Computed values

1. KLaO2 in #166, +3.6% biaxial strain parallel to (10-10): LDA volume 18.5 Å³ per atom; vs experiment: unstrained KLaO2 (R-3m): volume 18.49 Å³/atom (diffraction)
2. Na2CuP in #63: PET-OMat-S (machine-learned potential) volume 19.8 Å³ per atom; vs experiment: volume 20.05 Å³/atom (diffraction)
3. beta-Zn2V2O7, uniaxially strained by -3.6% along [100]: rSCAN calculated E_gap 2.17 eV
4. Pd2GaSb in #31: GGA-PBEsol formation energy -0.54 eV atom⁻¹
5. InGaAl2Sb4 in #156: PET-MAD-S 1.6 (machine-learned potential) Hill-averaged shear modulus G_H 25.83 GPa, E_Hill 65.80 GPa, elastic stiffness constant C11 87.10 GPa, elastic stiffness constant C12 33.40 GPa, elastic stiffness constant C13 23.51 GPa, elastic stiffness constant C33 101.0 GPa
6. zinc-blende GaAs in F-43m: MS2 bulk modulus 74 GPa; vs experiment: bulk modulus 75.5 GPa (300 K, adiabatic)
7. NiPtAg2Cu4 in #123: PET-OMat-S (machine-learned potential) volume 13.6 Å³ per atom
8. RuCoPtNi in #47, keeping the FeCoPtNi lattice: GGA-PBEsol avg. NN distance r_NN 2.543 Å, average Ru-site bond length (12 nearest neighbors) 2.564 Å
9. AgNiCu2 in R-3m, on the lattice of CoNiCu2: GGA-PBEsol avg. NN distance r_NN 2.406 Å, average Ag-site bond length (12 nearest neighbors) 2.541 Å
10. orthorhombic WP, at p = 6 GPa: GGA-PBE longest W–neighbour distance in the first coordination sphere 2.533 Å, volume change -2.602 %
11. Sc3BN4 in #6, at p = 6 GPa: optB86b-vdW harmonic average of the effective mass of holes over crystal directions 0.998 m0
12. Lu2NAs in #156: GGA-PBE (remark: doubtful: it includes the strain energy of another functional's geometry) formation energy -1.03 eV atom⁻¹
13. Ga2O3 in #148: CHGNet 0.3.0 (machine-learned potential) volume 10.6 Å³ per atom; vs experiment: Ga2O3 (C2/m): volume 10.44 Å³/atom (273 K, diffraction)
14. ScFeGe in P-62m, +1.6% uniaxial strain along [0001]: GGA-PBE volume 16.1 Å³ per atom
15. damiaoite (PtIn2), +1% biaxial strain parallel to (001): GGA-PBEsol (remark: without LO-TO splitting) highest phonon wavenumber at q = 0 (without LO–TO splitting) 142 1/cm
16. CsNbF6 in R-3, -1.5% uniaxial strain along [0001], other dimensions held: GGA-PBEsol low-frequency dielectric constant 6.6
17. AlVO4 in #119, +1% biaxial strain parallel to (100): PW91 harmonic average of the effective mass of holes over crystal directions 1.991 m0, elastic strain energy 2.070 meV/atom, average in-plane stress (tensile positive) 3.126 GPa
18. HfTa2C3 in #12: GGA-PBEsol D(E) averaged from about 0.4 eV below to about 0.4 eV above E_F 0.268 states/eV per atom, energy relative to the ordered P2/m structure -7.540 meV/atom
19. KAsO2 in Pbcm, -2% biaxial strain in the (100) plane: GGA-PBEsol lowest zone-centre optic mode frequency (negative when imaginary) 38.48 1/cm, ⟨ε_∞⟩ 3.328, directionally averaged long-wavelength refractive index 1.824
20. Ti4VCN4 in #160: GFN1-xTB (tight binding) elastic stiffness constant C44 103.0 GPa
21. AgCu2Sn in #38, -1% biaxial strain parallel to (100): r²SCAN D(E) averaged from about 0.2 eV below to about 0.2 eV above E_F 0.247 states/eV per atom
22. FeZnAsCl in Cm, +2.4% biaxial strain in the (001) plane: LDA net magnetization 0.00 μB per atom
23. Ba2TiPbO6 in #38: GGA-PBEsol effective mass of electrons 0.56 m0
24. ordered AlP0.8As0.2 in #82, -3% biaxial strain parallel to (001): GGA-PBEsol strain component in the direction normal to (001) 2.988 %
25. ordered CdS0.5Se0.5 in #115: PET-OMAD-S (machine-learned potential) (remark: without LO-TO splitting) highest phonon wavenumber at q = 0 (without LO–TO splitting) 248 1/cm
26. cubic perovskite SrNbO3 in Pm-3m: PET-OMat-S (machine-learned potential) volume 13.7 Å³ per atom; vs experiment: SrNbO3 (Pnma): volume 13.07 Å³/atom (diffraction)
27. AgNiPdSn in #38: PET-OMat-S (machine-learned potential) formation energy -0.18 eV atom⁻¹
28. GeSc2Te4 in #166: rVV10 volumetric mass density 5.301 g/cm3, avg. NN distance r_NN 2.934 Å, unit-cell parameter a 4.209 Å, c-axis length 41.23 Å, average Sc-site bond length (6 nearest neighbors) 2.982 Å
29. Pt3Cu3Al2 in #166: PET-OMat-S (machine-learned potential) lowest zone-centre optic mode frequency (negative when imaginary) 32.93 1/cm
30. BiInGa2O6 in #146, strained +2.4% in shear between [1-100] and [0001]: GGA-PBE avg. NN distance r_NN 2.043 Å, smallest first-neighbour distance of gallium 1.972 Å, longest Ga–neighbour distance in the first coordination sphere 2.141 Å
31. ScZnAlO4 in #160, -1% biaxial strain parallel to (0001): GGA-PBEsol strain component in the direction normal to (0001) 0.858 %
32. CaZn2 in #194: PET-OMat-S (machine-learned potential) formation energy -0.28 eV atom⁻¹; vs experiment: CaZn2 (Imma): formation enthalpy -0.325 eV/atom (298 K)